Simulation summary

| Formula | Space group | System | Method | Remark | Result | experiment |
|---|---|---|---|---|---|---|
| orthorhombic intermetallic Ti<sub>2</sub>NbMoCu<sub>2</sub> | Pmma | - | r2SCAN | - | mean atomic volume 14.9 Å3/atom | - |
| orthorhombic dysprosium scandium sulfide (DyScS<sub>3</sub>) | Pnma | - | r2SCAN | - | formation energy per atom -2.30 eV atom⁻¹ | - |
| cubic thorium cobalt antimonide (Th<sub>3</sub>Co<sub>3</sub>Sb<sub>4</sub>) | I-43d | - | r2SCAN+rVV10 | - | mean atomic volume 22.1 Å3/atom | volume 21.93 Å³/atom (diffraction) |
| Pb(IO3)2 | P-3 | - | r2SCAN+rVV10 | - | formation energy per atom -0.62 eV atom⁻¹ | Pb(IO3)2 (phase not stated): formation enthalpy -118.4 kcal/mol (298 K) |
| hexagonal Ba3 Se3 Te2 Y1 | P6<sub>3</sub>/mcm | (11-20) surface | r2SCAN+rVV10 | - | workfunction 2.69 eV | - |
| trigonal barium magnesium bismuth antimonide (Ba<sub>3</sub>Mg<sub>6</sub>Bi<sub>5</sub>Sb) | P3m1 | - | HSE06 | - | magnetic moment 0.00 μB per atom | - |
| rhombohedral rhodium lead sulfide (Rh<sub>3</sub>Pb<sub>2</sub>S<sub>2</sub>) | R-3m | - | PBE | - | magnetic moment 0.00 μB per atom | - |
| CsLiY2O4 | R3m | - | r2SCAN | - | mass density 4.98 g/cm3; decomposition energy (negative if stable) 57 meV/atom; cohesive energy of the solid 5.71 eV atom⁻¹ | - |
| rhombohedral Au1 B1 O3 | R-3 | - | r2SCAN+rVV10 | - | magnetic moment 0.00 μB per atom | - |
| tysonite-type SmF<sub>3</sub> | - | - | r2SCAN, with faces that a learned potential relaxed and DFT didn't | - | formation energy of a 5 nm nanoparticle from MLIP-relaxed slabs (no DFT relaxation) -4.406 eV atom⁻¹ | - |
| matlockite-type SrBrF | P4/nmm | - | r2SCAN+U ΔSCF, scaled to measurement | - | estimated E<sub>abs</sub> (Eu²⁺, lowest 4f→5d) 3.46 eV | - |
| tetragonal calcium platinum germanide (CaPt<sub>2</sub>Ge<sub>2</sub>) | I4/mmm | non-spin-polarized | r2SCAN+rVV10 | - | formation energy per atom -0.77 eV atom⁻¹ | - |
| ZnB4O7 | Cmcm | - | r2SCAN+rVV10 | - | self-trapping energy E<sub>ST</sub> of a hole 0.42 eV; self-trapped hole level depth 1.62 eV | - |
| (111) facet of Ag (300 °C, 100 Pa) | - | - | VASP (RPBE) | counted from water less hydrogen | O adsorbate energy 2.21 eV | - |
| perovskite CaNiH<sub>3</sub> | - | - | r2SCAN+rVV10 | - | magnetic moment 0.00 μB per atom | - |
| tetragonal Ge1 Sb1 Zr1 | P4/nmm | - | r2SCAN | - | formation energy per atom -0.65 eV atom⁻¹ | - |